First-principles data

We ran r2SCAN+rVV10 on Th$_{2}$Ge$_{2}$As(112) surface [I4/mmm, tetragonal] and found that its E$_{surf}$ is 1.0 J/m². When BaPd$_{2}$P$_{2}$ [P4/mmm, tetragonal] is calculated with r2SCAN, the crystal density is 6.53 g cm⁻³, the energy relative to the most stable decomposition products is -6 meV atom⁻¹, the E$_{coh}$ is 4.31 eV atom⁻¹ and the density of states at the Fermi level is 0.20 per eV per atom. When PtGeS [Pca2$_{1}$, orthorhombic] (NM calculation) is calculated with r2SCAN+rVV10, the calculated direct band gap is 1.65 eV. When BaPtBe [Cmce, orthorhombic] is calculated with HSE06, the calculated E$_{gap}$ is 0.0 eV. We ran PBE on LiPtGa$_{2}$(111) surface [Fm$\bar{3}$m, cubic] and found that its E$_{surf}$ is 0.8 J/m². When La$_{3}$Lu$_{5}$Ni$_{8}$ [Pm$\bar{3}$m, cubic] is calculated with r2SCAN, the net magnetization is 0.0 μB/atom. When tantalum oxytrifluoride(100) surface [Cmcm, orthorhombic] is calculated with r2SCAN+rVV10, the ionization energy is 10.3 eV. When a crystal of MoTe$_{2}$ grown at anion share 1 and a temperature of 675 °C, with titanium doping of 10^16.5 per cm³ is calculated with VASP (PBEsol), the log10 of the free hole concentration p in cm⁻³ is 16.49, the log10 of the solid solubility limit in atoms/cm³ is 19.39 and the chemical-potential supersaturation is -0.610 eV. We ran r2SCAN on Lu$_{3}$CSb [Pm$\bar{3}$m, cubic] and found that its atomic volume is 21 Å³/atom. When RbNi2P2 [I4/mmm] is calculated with PBE, the atomic volume is 20 Å³/atom. We ran our DFT code (r2SCAN) on 425 °C-grown Ge with 10^19.45/cm³ Ga doping (remark: an upper limit) and found that its base-10 logarithm of the compensating charge per cubic centimeter is 12. We ran r2SCAN on YScNi [Pnma, orthorhombic] and found that its net magnetization is 0.0 μB/atom. When the Ge primary knock-on atom in SiC is calculated with PBEsol Born-Oppenheimer dynamics with relativistic knock-on kinematics, the threshold electron energy E$_{th}$ for atomic displacement is 491 keV. When C: diamond with 1 N, 2 Si and 1 H added, and 4 C removed, in charge state −1, structure 010ef3 is calculated with our DFT code (PBEsol), the total energy change from the initial state is 0.25 eV. When BaScSn [I4/mmm] is calculated with PBE, the net magnetization is 0.0 μB/atom. When Si: silicon with 1 B and 1 Sn added, and 3 Si removed, in charge state −1, structure 1aaaba is calculated with our DFT code (PBEsol), the total energy change from the initial state is -0.23 eV. When TiSnSb [Pnma, orthorhombic] is calculated with PBEsol, the atomic volume is 21 Å³/atom. Experiment gives TiSnSb (Fddd) a volume of 21.56 Å³/atom (diffraction). When PdS$_{6}$Br$_{2}$ [P2$_{1}$/c, monoclinic] is calculated with vdW-DF-cx, the net magnetization is 0.0 μB/atom. When V$_{9}$Pt(100) surface [P4/mmm, tetragonal] is calculated with PBE, the E$_{surf}$ is 2.5 J/m². When mixed H/SH-terminated Ge(111) (H:SH = 2:1) is calculated with HSE06, the ionization potential is 4.93 eV and the vacuum level relative to the conduction band minimum is 4.18 eV. We ran HSE06 on ThNH [F-43m] and found that its calculated direct band gap is 4.24 eV. We ran r2SCAN+rVV10 on the (001) surface of LiPtBi [P4/nmm] and found that its E$_{surf}$ is 0.5 J/m². When 3R-copper gallium oxide(01$\bar{1}$2) surface is calculated with the study of adsorption in HSE06+D4 (starting from r2SCAN's structures), the HSE06-D4 adsorption energy of CO is -0.36 eV. When a crystal of CuScO$_{2}$ with calcium doping of 10^20.4 per cm³, thermally annealed at 400 °C following 1100 °C growth at anion share 1 and copper share 0.5 under hydrogen at 10^0 bar is calculated with VASP (PBEsol with hybrid band edges) (remark: hydrogen from H2 or its compound with the anion, whichever gives it the lower chemical potential), the thermal ionisation energy of the acceptor is 0.256 eV.